Computed values

Formula & Symmetry & Case & Functional & Mean atomic volume [Å³ per atom] & experiment \\
\hline
tetragonal Cs$_2$RbNbOF$_5$ & I4mm & - & DFT-r2SCAN & 20.8 & - \\
double perovskite Ca$_3$WO$_6$ & - & under biaxial strain of +1% in the (100) plane & SevenNet-0 (machine-learned potential) & 13.5 & unstrained Ca3WO6 (P21/c): volume 12.91 Å³/atom (diffraction) \\
rhombohedral CH$_6$BF$_4$N$_3$ & R3m & at a pressure of 1 GPa & PET-OMat-S+D3(BJ) (machine-learned potential) & 8.7 & CH6BF4N3 (R3m) at ambient pressure: volume 9.73 Å³/atom (diffraction) \\
Rb3TaSeTe3 & Cm & Cm order with 47% unlike pairs & DFT-PBEsol & 39.1 & - \\
In6AlP3As4 & R3m & at 1 GPa & SevenNet-l3i5 (machine-learned potential) & 21.6 & - \\
tetragonal CsNa$_2$BiSe$_4$ & I$\bar{4}$2m & - & SCAN+rVV10 & 33.6 & - \\
KAuH3 & I4/mmm & - & DFT-r2SCAN & 14.3 & - \\
cubic V$_3$Co & Pm$\bar{3}$n & - & HSE03 & 12.1 & - \\